Computed values

Compound	Symmetry	Functional	Volume [Å³ per atom]	measured
TiIrO4	Cmmm	MACE-MPA-0 (machine-learned potential)	11	-
SrPbRu2O6	I-42m	SevenNet-0 (machine-learned potential)	13	-
CdMg2O3	R3	DFT-r2SCAN	13	-
La4Si3O12	R-3m	DFT-r2SCAN	11	-
YNbO4	P2_1/c	SevenNet-0+D3(BJ) (machine-learned potential)	13	YNbO4 (C2/c): volume 12.22 Å³/atom (diffraction)
ordered Sn0.5Ge0.5O2	P2_1/c	rigid-ion Morse (force field)	10	-
Sr2TiNbO6	I4/m	MACE-MPA-0 (machine-learned potential)	13	-
Pt3ZnSO5	Pm	SevenNet-0 (machine-learned potential)	13	-
ordered Cd0.5Hg0.5S0.5Te0.5	R3m	PBE+D3	31	-
SrSc2HfGe2	I4mm	DFT-PBE	24	-
In2Al3P2As3	R3m	DFT-PBE	25	-
omega-Ti	-	DFT-PBE	17	Ti (P63/mmc): volume 17.66 Å³/atom (diffraction)